## monoclinic Mg2Cd2HgS5 in Cm, (010) facet, thickness t = 4.1 Å
HISS results
electron affinity: 3.4 eV

## orthorhombic CoAl2TeO8 in Cmmm, Co_Al^0, 24-site supercell, all Δμ = 0 relative to the elemental phases
MS0 results
remark: doubtful: it includes the strain energy of another functional's geometry
formation energy: 4.2 eV

## monoclinic KTlS in P2_1/m, (100) facet, thickness t = 22.2 Å
LDA results
remark: doubtful: it includes the strain energy of another functional's geometry
surface energy: 0.3 J/m2

## tetragonal Nb2Ru2Au in P4/mbm, Pt_Au, 1 out of 6
PBEsol results
substitution energy: -0.5 eV

## orthorhombic Al3PAsSb in C222_1
optB88-vdW results
theoretical widest gap near the Fermi level: 1.326 eV
theoretical gap between filled and empty levels: 1.326 eV

## Ca6LaTe8 in I4/mmm, neutral Te vacancy (5-fold site), 30-atom cell
PBEsol results
density of states within about 0.4 eV of the Fermi level: 0.009 states/eV per atom

## tetragonal La2PdAu3Ge4 in P-4m2, In_Ge (site 2 of 3), 1 out of 16
PBEsol results
remark: doubtful
substitution energy: 0.1 eV

## trigonal CrHfAs2 in P-3m1, Sc_Hf, 1 out of 8
r²SCAN results
lattice constant a: 3.718 Å
lattice constant c: 6.192 Å
mean distance from the doped site to its 8 nearest neighbours: 2.823 Å
change in volume per atom: 0.232 %

## triclinic PdFeCu3Ni2 in P1
r²SCAN results
formation energy: 0.0 eV/atom

## trigonal Sc2Pd3Al in P-3m1, In_Al, 1 out of 8
SevenNet-l3i5 (machine-learned potential) results
substitution energy: 0.1 eV

## monoclinic Ga2S3, Hg_Ga (site 1 of 2), 1 out of 16
PET-OMat-S (machine-learned potential) results
substitution energy: 2.1 eV

## rhombohedral Co3Pd3Ni in R3m, (11-20) facet, thickness t = 6.5 Å
PBEsol results
density of states within about 0.2 eV of the Fermi level: 1.303 states/eV per atom
spin polarisation near the Fermi level: -68.19 %
largest spin moment on one atom: 1.996 μB

## Sr3PbO4 in Pm-3m
AFQMC results
cohesive energy: 4.964 eV/atom

## orthorhombic InAl4PAs4 in Imm2, Si_Al (site 2 of 4), 1 out of 20
AM05 results
remark: doubtful: it includes the strain energy of another functional's geometry
substitution energy: 1.6 eV

## orthorhombic NbPd2 in Immm, In_Pd, 1 out of 18
PET-OMAD-S (machine-learned potential) results
substitution energy: 0.6 eV

## Ag2ZnIn2S5 in Cm, (010) surface, 6.0 Å film
HSE06 results
theoretical smallest direct gap: 1.007 eV

## Ti2ZnAl in P4/mmm
PBEsol results
volume: 15 Å³/atom

## hexagonal ZrAgCu in P-6m2, V_Zr^0, 36-site supercell, all Δμ = 0 relative to the elemental phases
PET-OMat-S (machine-learned potential) results
formation energy: 2.3 eV

## hexagonal ZrPtSi in P-62m, (10-10) facet, thickness t = 9.5 Å
r²SCAN results
work function: 4.5 eV

## tetragonal ordered Hg0.5Zn0.5Se in I-42d
PBEsol results
volume: 25 Å³/atom

## Mg3Rh2PdIn3 in P-62m
PBEsol results
density of states within about 0.4 eV of the Fermi level: 0.443 states/eV per atom

## NbPd9Al2 in P4/mmm, neutral Pd vacancy (site 2 of 4), 48-atom cell
WC results
density of states within about 0.4 eV of the Fermi level: 0.429 states/eV per atom

## MgCu2SiSe4 in Pmn21
r²SCAN results
lattice constant a: 7.954 Å
lattice constant b: 6.782 Å
lattice constant c: 6.515 Å
expt.: a = 7.953, b = 6.797, c = 6.507 Å (single crystal, 293 K, single-crystal X-ray diffraction, on the paper's own axes)

## monoclinic W3SnS4Se4 in Pm, P_S (site 1 of 4), 1 out of 8
rev-vdW-DF2 results
density of states within about 0.4 eV of the Fermi level: 0.323 states/eV per atom

## tetragonal BeTl2SiTe4 in I-42m, (100) facet, thickness t = 12.5 Å
r²SCAN results
ionization energy: 5.6 eV

## Mo2Rh3Co3 in P-6m2, Au substituting for Co, 1 in 9
SevenNet-l3i5 (machine-learned potential) results
substitution energy: 0.3 eV

## monoclinic Cd4ZnS3Se2 in Cm, V_Se^0 (next to 4 Cd), 30-site supercell, all Δμ = 0 relative to the elemental phases
MACE-MPA-0 (machine-learned potential) results
formation energy: 2.4 eV

## rhombohedral Mo3N2 in R-3m, (10-11) facet, thickness t = 4.9 Å
PBEsol results
theoretical band gap: 0.0 eV

## monoclinic ZnPSeS2 in C2/m, two-dimensional structure, 1 layer thick
HSE06+D3 results
theoretical smallest direct gap: 3.358 eV

## TaNb2ReS8 in Imm2, As substituting for S (site 3 of 4), 1 in 16
r²SCAN results
density of states within about 0.4 eV of the Fermi level: 0.391 states/eV per atom

## tetragonal SrRhCoSi2 in I-4m2
v2-sregTM results
theoretical band gap: 0.0 eV

## Ir4Bi4TeS3 in R3
r²SCAN results
mean electron effective mass: 0.43 m_e